DFT results

Crystal	Space group	Functional	Remark	Volume [Å³ per atom]	lab value
triclinic Ga4Al2PBi3Sb2	P1, no. 1	DFT (r2SCAN)	-	28.8	-
orthorhombic Cd2Zn2Mn3Sc2	Fmm2, no. 42	r²SCAN+rVV10	-	15.4	-
rhombohedral Cu2MgBa	R-3m, no. 166	SevenNet-l3i5 (machine-learned potential)	-	25.6	-
tetragonal Ir2TaZr5	P-4m2, no. 115	BEEF-vdW	-	19.5	-
trigonal TiHf3Se8	P-3m1, no. 164	r²SCAN+D3(BJ)	-	24.3	-
orthorhombic CuAu3Ag3	Imm2, no. 44	PET-OMat-S (machine-learned potential)	-	17.0	-
cubic SnSO	P2_13, no. 198	DFT (LDA)	-	15.7	-
orthorhombic Ni2Co2Pd2Si3	Amm2, no. 38	DFT (PBEsol)	-	11.8	-
monoclinic InAl3Ga4As6Sb2	Cm, no. 8	DFT (r2SCAN)	-	25.0	-
cubic BiFeBa2O6	Fm-3m, no. 225	MACE-MPA-0 (machine-learned potential)	not the ground state	14.8	-
tetragonal Al2Co3Ti5	P4/mmm, no. 123	DFT (PBEsol)	doubtful: it relaxed to a cell whose proportions differ from the given one's by over 8%	14.0	-
Ni3In	Pm-3m	PET-OMat-S (machine-learned potential)	-	13.0	-
monoclinic Bi2Sb2SeTe5	P2/m, no. 10	r²SCAN+D4	-	33.2	-
triclinic Hg2Cu4Si2Te5S3	P1, no. 1	DFT (PBEsol)	-	24.1	-
orthorhombic Sn2SeTe	Pmm2, no. 25	PET-OMat-S (machine-learned potential)	-	31.0	-
trigonal AgCsTeCl6	P312, no. 149	SevenNet-l3i5 (machine-learned potential)	-	37.0	-
cubic strontium polonide (SrPo)	Fm-3m, no. 225	DFT (r2SCAN)	-	40.3	volume = 39.23 Å³/atom (diffraction)
monoclinic Hg4Cd2S3Se3	Cm, no. 8	AM05	-	27.5	-
tetragonal PbBeMgGeP4	I-4, no. 82	hybrid DFT (HSE06)	-	21.3	-
monoclinic W3Se3S2Te	Cm, no. 8	PET-OMat-S+D3(BJ) (machine-learned potential)	-	20.0	-
rhombohedral GdLiS2	R-3m, no. 166	PET-OMat-S (machine-learned potential)	-	21.1	-
Y3AlSe2	Immm	DFT (r2SCAN)	-	25.1	-
tetragonal Ir4Ru	I4/m, no. 87	DFT (PBEsol)	-	13.9	-
SnPbSi4CGe5	R3	DFT (PBEsol)	-	21.3	-